| formula | space group | case | measured | theory | remark | result |
|---|---|---|---|---|---|---|
| rhombohedral BiMn$_2$O$_6$Sb | R3 | - | - | PET-OMat-S (machine-learned potential) | - | elastic stiffness coefficient c$_{44}$ 35.56 GPa |
| rhombohedral Bi$_2$FeO$_6$Ru | R3 | - | - | MACE-MPA-0 (machine-learned potential) | - | bulk elastic modulus 101 GPa |
| tetragonal LaMoNaO$_5$ | P4/nmm | at p = 3 GPa | - | GGA-PBEsol | - | a 5.634 Å; length of lattice vector c 7.286 Å; volumetric mass density 4.852 g cm⁻³; average distance from each atom to its closest neighbor 2.034 Å; average nearest-neighbor distance at the 4-coordinate Na site 2.818 Å |
| HfO2 | P42/nmc | +1% uniaxial strain along [001] | unstrained HfO2 (phase not stated): band gap 5.5 eV (approximate) | GW (G0W0@PBE) | - | calculated energy band gap 6.27 eV |
| orthorhombic GeSi$_5$W$_3$ | Fmm2 | [001] axis strained uniaxially by -2% | - | WC | - | cell volume per atom 13.6 Å³ per atom |
| tetragonal Co$_2$La$_2$O$_3$Se$_2$ | I4/mmm | spin polarization neglected | - | GGA-PBE | doubtful: it includes the strain energy of another functional's geometry | E − E(FM start) 184.9 meV per Co atom |
| rock salt SnTe | - | at p = 6 GPa | SnTe (Fm-3m) at ambient pressure: volume 31.55 Å³/atom (diffraction) | GGA-PBE | - | cell volume per atom 29.1 Å³ per atom |
| tetragonal Ca$_2$NbO$_6$V | P4/mmm | - | - | DFT-LDA | - | density of states N(E) averaged over approximately E$_F$ ± 0.2 eV 0.325 states/eV per atom; spin polarization ratio near the Fermi energy 11.09 %; highest spin magnetic moment among all atomic sites 0.425 μB |
| PbZn3S4 | P3m1 | - | - | r²SCAN | - | hole effective mass (harmonic mean over directions) 0.575 m_e |
| 2H-S$_2$W | - | - | band gap 1.4 eV (2H, bulk, indirect) | DFT-LDA | - | calculated energy band gap 0.84 eV |
| SnSi4Ge5 | I-4 | - | - | PET-OMat-S (machine-learned potential) | - | heat of formation 0.04 eV/atom |
| rhombohedral CNb$_2$Si | R-3m | - | - | PET-OMAD-S (machine-learned potential) | without LO-TO splitting | top zone-centre optical mode 644 cm⁻¹ |
| NiSi2 | Fm-3m | -1.5% uniaxial strain along [001] | unstrained NiSi2 (cubic, Fm-3m): density 4.83 g/cm³ (298 K) | r²SCAN | - | volumetric mass density 4.912 g cm⁻³; average distance from each atom to its closest neighbor 2.328 Å; minimum first-shell coordination distance d$_{min}$ of Si 2.328 Å; largest Si–ligand distance in the first coordination shell 2.328 Å; avg. transverse strain ε$_T$ 0.613 % |
| hexagonal CaPd$_5$ | P6/mmm | - | volume 16.15 Å³/atom (diffraction) | CHGNet 0.3.0 (machine-learned potential) | - | cell volume per atom 18.6 Å³ per atom |
| AuBr | I41/amd | at 6 GPa | - | r²SCAN | - | CBM effective mass 0.13 m_e |
| orthorhombic NiO | Cmce | at the lattice parameters of SnO | - | rVV10 | - | magnetic moment per atom 1.00 μB per atom |
| HfZrS4 | P2/m | -2% biaxial strain in the (100) plane | - | SevenNet-0+D3(BJ) (machine-learned potential) | - | ΔE vs. the undeformed cell 8.579 meV atom⁻¹; mean biaxial stress (tension positive) -3.225 GPa |
| tetragonal NiTi | P4/nmm | biaxial ε$_∥$ = +2%, (001) plane | unstrained NiTi (P21/m): volume 13.69 Å³/atom (diffraction) | DFT-LDA | - | cell volume per atom 13.0 Å³ per atom |
| GeSb$_2$SeTe$_3$ | - | two-dimensional structure | - | rSCAN | doubtful: the k-points may have missed a band edge, or a crossing of bands | ionization energy 5.25 eV |
| Bi$_2$Ga$_4$Se$_6$Te$_3$ | - | two-dimensional structure | - | GGA-PBE | - | density of states N(E) averaged over approximately E$_F$ ± 0.2 eV 0.210 states/eV per atom |
| tetragonal Ga$_2$GeMgN$_4$ | I-4 | biaxial ε$_∥$ = +1.5%, (001) plane | - | GGA-PBEsol | - | ΔE vs. the undeformed cell 3.581 meV atom⁻¹; mean biaxial stress (tension positive) 3.252 GPa |
| B3 OZn | - | [001], [110] shear strain component = +3.6% | - | MACE-MPA-0 (machine-learned potential) | - | softest optical mode frequency at q = 0 (negative if unstable) 354.8 cm⁻¹ |
| orthorhombic Al$_2$As$_5$B$_2$Ga | Imm2 | [100] axis strained uniaxially by -1% | - | r²SCAN | - | a 3.687 Å; b lattice parameter 3.734 Å; length of lattice vector c 27.32 Å; volumetric mass density 4.590 g cm⁻³; average distance from each atom to its closest neighbor 2.281 Å; minimum first-shell coordination distance d$_{min}$ of As 2.168 Å |
| spinel Al$_2$CdO$_4$ | - | - | - | PBE0@PBE | - | calculated energy band gap 4.93 eV |
| monoclinic Ge$_2$OPSb | Cm | - | - | GGA-PBEsol | - | a 6.311 Å; b lattice parameter 11.08 Å; length of lattice vector c 12.46 Å; volumetric mass density 4.788 g cm⁻³; average distance from each atom to its closest neighbor 2.102 Å; conventional unit cell angle β 90.75 degrees |
| AsGa | - | +1.5% biaxial strain in (110), no Poisson relaxation | - | DFT-LDA | - | softest optical mode frequency at q = 0 (negative if unstable) 259.8 cm⁻¹ |
| rhombohedral GaO$_6$Sc$_3$ | R32 | R32 atomic arrangement with 50% mixed pairs | - | vdW-DF-cx | - | calculated energy band gap 3.89 eV |
| tetragonal MgO$_4$Sn$_3$ | P4mm | - | - | PBE+D3(BJ) | - | CBM effective mass 0.43 m_e |
| Sn4S3Se5 | Cm | -3% biaxial strain in the (010) plane | - | DFT-LDA | - | cell volume per atom 22.4 Å³ per atom |
| rhombohedral HfMo$_4$N$_6$Zr | R3 | biaxial ε$_∥$ = +1.6%, (0001) plane | - | rSCAN | - | density of states N(E) averaged over approximately E$_F$ ± 0.4 eV 0.445 states/eV per atom |
| orthorhombic O$_4$ScTa | Cmc2$_1$ | [010] axis strained uniaxially by +1.5% | - | r²SCAN | - | largest Sc–ligand distance in the first coordination shell 2.519 Å; avg. transverse strain ε$_T$ -0.405 % |
| TiSnO4 | Cmmm | - | - | DFT-LDA | - | calculated energy band gap 1.78 eV |